[PBEsol] cubic TiBaO3 [Pm-3m], ε_biax = -4.5% in the (110) plane, all other strains zero: computed E_gap = 1.73 eV [experiment: unstrained TiBaO3 (Pm-3m): band gap 3.41 eV (thermal gap from high-temperature equilibrium conductivity (above 600 C), conductivity minimum vs PO2)]
[HSE06@PBE] ZrCl4 [P2/c], (001) in-plane biaxial strain of -1.2%: computed E_gap = 5.15 eV
[HSE06@PBE] beta-LiAsSe2: computed E_gap = 0.74 eV [experiment: optical gap 1.06 eV (at an unstated temperature)]
[mBJ] SiO2 [Pna21], +1.2% [001] uniaxial strain: computed E_gap = 8.71 eV [experiment: unstrained SiO2 (quartz, P3121): band gap 9.0 eV (approximate)]
[PBEsol] AgMo7 [C2/m], (001) in-plane biaxial strain of +1%: computed E_gap = 0.00 eV
[LDA] PbSiPAs [R3m], under an applied pressure of 4 GPa: computed E_gap = 0.00 eV
[r2SCAN] TiSnO4 [Pmn21]: computed E_gap = 2.10 eV
[PBEsol] wurtzite AlP [P63mc]: computed E_gap = 1.82 eV [experiment: AlP (F-43m): band gap 2.45 eV (300 K, indirect absorption edge)]
[HSE06@PBE] Si6C5Ge [R3]: computed E_gap = 2.27 eV
[revTPSS] Zr2ScC3 [I4/mmm], (110) in-plane biaxial strain of +4.5%: computed E_gap = 0.00 eV
[PBEsol] MoNbTiSi6 [P2], (001) in-plane biaxial strain of +0.75%: computed E_gap = 0.00 eV
[PBEsol] ScIn2GaO6 [R3], +3% biaxial strain in the (10-10) plane: computed E_gap = 2.03 eV
[HSE06@PBE] WMoS4, sheet, +4% biaxial strain in its plane: computed E_gap = 1.39 eV
[PBEsol] Sn3SSe3Te2, sheet: computed E_gap = 0.00 eV
[HSE06] CdTe [Fm-3m], lattice fixed to that of MnTe: computed E_gap = 0.00 eV [experiment: unstrained CdTe (F-43m): band gap 1.45 eV (298 K)]
[GW (G0W0@PBE)] rock salt MgO, under an applied pressure of 10 GPa: computed E_gap = 7.87 eV [experiment: MgO (rock-salt, Fm-3m) at ambient pressure: band gap 8.0 eV (approximate value)]
[PBEsol] NbLiO2S [Cc], (001) in-plane biaxial strain of +2.25%: computed E_gap = 0.57 eV
[rVV10] Si4CGe3 [Amm2], +1.6% [010] uniaxial strain: computed E_gap = 0.00 eV
[PBE] CuZr [R-3m]: computed E_gap = 0.00 eV
[HSE06@PBE] Bi2Ag2SO3 [Imm2]: computed E_gap = 0.83 eV
[PBE] Ba2NF [P-3m1]: computed E_gap = 1.58 eV
[HSE06@PBE] GaAlAsSb [R3m]: computed E_gap = 0.82 eV
[PBE] BiAlO4 [P3121]: computed E_gap = 1.22 eV
[PBE] ordered AuCl0.25I0.75 [Cm], under an applied pressure of 0.5 GPa: computed E_gap = 1.59 eV
[LDA] WSeTe [P63mc], -0.75% biaxial strain in the (0001) plane: computed E_gap = 0.69 eV
[HSE06@PBE] MgCdPb2O4 [Pm], +1.8% shear strain between [001] and [010]: computed E_gap = 2.96 eV
[revPBE] Zr2CaBaO6 [P4/mmm]: computed E_gap = 3.26 eV
[PBEsol] SnSi [F-43m], -3% biaxial strain in the (111) plane: computed E_gap = 0.23 eV
[PBE] Al5Cr [R-3c]: computed E_gap = 0.00 eV
[HSE06@PBE] Sn2SrCaO6 [P4/mmm], under an applied pressure of 8 GPa: computed E_gap = 4.00 eV
[GW (G0W0@PBE)] SnHfO4 [Pnc2]: computed E_gap = 4.26 eV
[LAK] InGaN2 [R-3m]: computed E_gap = 1.36 eV [experiment: In0.5Ga0.5N (alloy, wurtzite, P63mc): band gap 1.75 eV (film, 295 K, optical absorption)]